DFT results

Pb6SnS7 (R-3m), at 1.5 GPa / PET-MAD-S 1.6 (machine-learned potential) / volume per atom 25.8 Å^3/atom
WTiTe4, sheet / DFT-r2SCAN (remark: doubtful) / vacuum work function 4.92 eV
WMoSe2Te2 (P2_1/m) / DFT (LDA) / near-Fermi-level density of states (DOS, window half-width ≈ 0.4 eV) 0.334 states/eV per atom
InAlN2 (P3m1), at 20 GPa / HSE06@PBE / calculated bandgap energy 2.38 eV [expt.: Al0.5In0.5N (alloy, wurtzite, P63mc): optical gap 2.56 eV (film, sputtered on sapphire, degenerate n-type 10^20-10^21 cm-3, Burstein-Moss shifted)]
TaNbAl10 (P312), +2.25% biaxial strain in the (0001) plane / PET-OMAD-S (machine-learned potential) / volume per atom 16.4 Å^3/atom
In6N5P (Cm) / DFT-PBEsol / density 6.474 g/cc / mean nearest-neighbour (NN) spacing 2.191 Å / a-axis length 13.39 Å / b 3.632 Å / c-axis length 8.647 Å / β (conventional cell) 105.5 °
Si (Pm-3m) / PBE+D3 / near-Fermi-level density of states (DOS, window half-width ≈ 0.2 eV) 0.419 states/eV per atom
RbBr (Fm-3m), on the lattice of KBr / DFT-HSE06 / calculated bandgap energy 5.70 eV [expt.: unstrained RbBr (rocksalt, Fm-3m): band gap 7.4 eV]
Ti2CN (Pmm2), +1.6% uniaxial strain along [010] / DFT-PBE / calculated bandgap energy 0.00 eV
Au2CuInSn4 (P2/m) / MACE-MPA-0 (machine-learned potential) / compression modulus 55 GPa
ScCu2InO4 (C2/m), +3% biaxial strain in the (010) plane / DFT-r2SCAN / energy difference ΔE with respect to the unstrained lattice 21.37 meV atom⁻¹ / mean biaxial stress (tension positive) 8.537 GPa
In3La (P4/mmm), on the lattice of Li3La / PBE+D3(BJ) (remark: doubtful) / near-Fermi-level density of states (DOS, window half-width ≈ 0.2 eV) 0.681 states/eV per atom / average band velocity magnitude at EF 5.166 10⁵ m/s
AuCu3-type ThSn3, -1% biaxial strain in the (001) plane / PET-MAD-S 1.6 (machine-learned potential) / volume per atom 26.0 Å^3/atom [expt.: unstrained ThSn3 (Pm-3m): volume 26.31 Å³/atom (diffraction)]
La2ScAlO6 (P4/mmm), at 1.5 GPa / DFT-PBE / volumetric strain -0.858 %
ZrOS (P-4m2) / MACE-MPA-0 (machine-learned potential) / formation enthalpy -2.10 eV atom⁻¹
Ba2TiO4 (I4/mmm), on the lattice of Sr2TiO4 / revPBE / calculated bandgap energy 1.81 eV
Ge2BiSbTe5 (P1), P1 order with 56% unlike pairs / revPBE (remark: doubtful: it includes the strain energy of another functional's geometry) / formation enthalpy -0.07 eV atom⁻¹
Hf2TiNbO8 (Cm) / CHGNet 0.3.0 (machine-learned potential) / compression modulus 133 GPa
Co4SiO7 (P6_3) / PBE+U / volume per atom 10.3 Å^3/atom
AgCuS (Pnma) / DFT-PBE / volume per atom 18.6 Å^3/atom [expt.: AgCuS (Pmc21): volume 17.58 Å³/atom (13 K, diffraction)]
Pt3Ag2Cu7 (P-4m2) / EAM (force field) / lowest zone-center optical phonon frequency (negative if imaginary) 60.72 1/cm
vacancy-ordered double perovskite Cs2PtCl6 (Fm-3m) / DFT-PBEsol / ε(0) 5.6
CuMnTe2 (R-3m) / DFT-PBE / density 6.997 g/cc / mean nearest-neighbour (NN) spacing 2.802 Å / a-axis length 3.958 Å / c-axis length 19.61 Å / average Te-site bond length (6 nearest neighbors) 2.809 Å
ZrTi3Si3Ge (Pm), -4.5% biaxial strain in the (001) plane / DFT-PBEsol / near-Fermi-level density of states (DOS, window half-width ≈ 0.2 eV) 0.400 states/eV per atom / energy difference ΔE with respect to the unstrained lattice 55.27 meV atom⁻¹ / mean biaxial stress (tension positive) -13.02 GPa